DFT results

formula; space group; functional; remark; result; measured
CoFeMgP2; I-4m2; DFT-r2SCAN; -; "unscreened intraband plasma energy 3.60 eV; unscreened plasma energy (minimum over polarisation directions) 3.55 eV; lowest bulk plasmon energy 21.27 eV; LSPR quality factor −ε′/ε″ (λ = 633 nm) 0.25; opaque-surface solar absorptance α_sol 50 %; daylight transmission at 10 nm thickness 34 %"; -
PdCs2C2; P-3m1; DFT-r2SCAN; -; V/N 29.5 Å³ per atom; volume 29.02 Å³/atom (diffraction)
InHf2B; R-3m; DFT-r2SCAN; -; "average Hf Bader charge 1.55 e; average In Bader charge -0.90 e; average B Bader charge -2.21 e"; -
In3AgPt2Y2La; Amm2; DFT-r2SCAN; metallic, and in good metals electrons carry most of the heat; "bulk modulus divided by modulus of rigidity 2.35; longitudinal wave velocity 3.93 km/s; shear-wave speed c_s 2.05 km/s; Debye-averaged speed of sound 2.29 km/s; Debye temperature θ_D 240 K; amorphous limit of the lattice thermal conductivity 0.55 W/mK"; -
YScTeSe; R3m; DFT-r2SCAN; -; "V_zz(Te) 5.74 ×10²¹ V/m²; tellurium electric field gradient (EFG) asymmetry parameter 0.00; V_zz(Se) -1.86 ×10²¹ V/m²; selenium electric field gradient (EFG) asymmetry parameter 0.00"; -
PuCe2Cs2S6; C2/m; r2SCAN+rVV10; -; "Ce-5d N(E_F) per eV per Ce atom 0.008; Ce-4f N(E_F) per eV per Ce atom 4.90; Pu-6d N(E_F) per eV per Pu atom 0.010; Pu-5f N(E_F) per eV per Pu atom 2.57; S-3p N(E_F) per eV per S atom 0.011"; -
Cs4Ge3Br10; I4/mmm; r2SCAN+rVV10; -; "Cs 5p orbital occupancy per atom 6.0; VBM-referenced center of mass of the occupied Cs 5p partial DOS -8.58 eV; Ge 4s orbital occupancy per atom 1.9; VBM-referenced center of mass of the occupied Ge 4s partial DOS -7.31 eV; Ge 4p orbital occupancy per atom 1.7; Br 4p orbital occupancy per atom 5.5"; -
C18H48Si4Sn; R3; r2SCAN+rVV10; -; enthalpy of formation -0.17 eV/atom; -
V6AlGe; Pm-3; DFT-r2SCAN; -; "intraband plasma frequency 3.34 eV; RMS Fermi velocity 2.34 ×10⁵ m/s; resistivity–mean free path product (ρλ) 11.1 ×10⁻¹⁶ Ω m²; degree of spin polarization of the current -39 %"; -
Sn3BF9; P21/c; r2SCAN+rVV10; -; "hole effective mass m_h* at 2° from the (100) normal 2.4 m_e; effective hole mass parallel to b 8.4 m_e; effective hole mass along a direction tilted 2° from the c axis 16 m_e"; -
InLiSiF6; P312; DFT-r2SCAN; -; "F 2p orbital occupancy per atom 5.6; VBM-referenced center of mass of the occupied F 2p partial DOS -4.46 eV"; -
Ba4ZnNb3O12; Im-3m; DFT-r2SCAN; -; bulk modulus 163 GPa; -